First-principles data

Crystal, Space group, System, expt., Theory, Remark, Result
TiAgF6, Fm-3m, -, TiAgF6 (P-1): volume 14.10 Å³/atom (diffraction), r²SCAN, -, volume per atom 16.7 Å3/atom
Y3CoTe, P21/m, "+3% shear, axes [010] and [100]", -, vdW-DF-C09, -, DOS within ~0.2 eV of E_F 0.755 states/eV per atom
Ta3V3N10, Amm2, +0.5% (001) biaxial strain, -, TM, doubtful, electron effective mass m* 0.65 mₑ
FeCo3Ni3, R3m, -, -, r²SCAN, doubtful: it includes the strain energy of another functional's geometry, ΔE_f 0.02 eV atom⁻¹
BaPbTa2O6, P4/mmm, -, -, optB86b-vdW, -, DOS within ~0.2 eV of E_F 0.347 states/eV per atom
YHf2Al4, I4/mmm, +1.6% (001) biaxial strain, -, rSCAN, "doubtful: the average over energy may be far from the value at the Fermi level itself, and can even change the other way", DOS within ~0.2 eV of E_F 0.733 states/eV per atom
R-Nb2O5, -, -, -, TASK, -, m_h* (harmonic average over directions) 1.982 mₑ
CoPt3, C2/m, collinear uudd ordering, Co0.25Pt0.75 (Pm-3m): saturation moment per atom 0.7 μB, SOGGA11, -, net magnetic moment μ 0.00 μB per atom
Li6MoO6, R-3, -, -, PET-MAD-S 1.6 (machine-learned potential), without LO-TO splitting, maximum zone-center phonon frequency (no LO-TO splitting) 759 cm^-1
MnNiSb2, P-3m1, -, -, TASK, not the ground state, net magnetic moment μ 1.11 μB per atom
SnRe2S5Te, P3m1, -, -, HSE06+D3(BJ), -, calculated band-gap energy 0.00 eV
Cr2Al, P-3m1, parallel spin configuration, -, OFR2, -, volume per atom 12.0 Å3/atom
Al5GaPN2Sb3, Cm, -, -, SevenNet-0 (machine-learned potential), without LO-TO splitting, maximum zone-center phonon frequency (no LO-TO splitting) 593 cm^-1
Sc2HfNiCu2Al3, Amm2, "biaxially strained by +3.6% in the (001) plane, cell otherwise fixed", -, r²SCAN, -, DOS within ~0.2 eV of E_F 0.599 states/eV per atom; strain energy 32.20 meV per atom; mean biaxial stress (tension positive) 8.218 GPa
ordered Sn0.2Ge0.8Se, Immm, -2% uniaxial deformation along [001], -, r²SCAN, -, unit-cell edge length a 4.061 Å; lattice parameter b 5.714 Å; c-axis length 19.81 Å; density 5.809 g/cm³; avg. NN distance r_NN 2.787 Å; shortest Se nearest-neighbour distance 2.762 Å
Ga2TeSe2, P1, +2.4% (001) biaxial strain, unstrained Ga2TeSe2 (I41md): volume 28.26 Å³/atom (diffraction), GGA-PBEsol, -, volume per atom 27.7 Å3/atom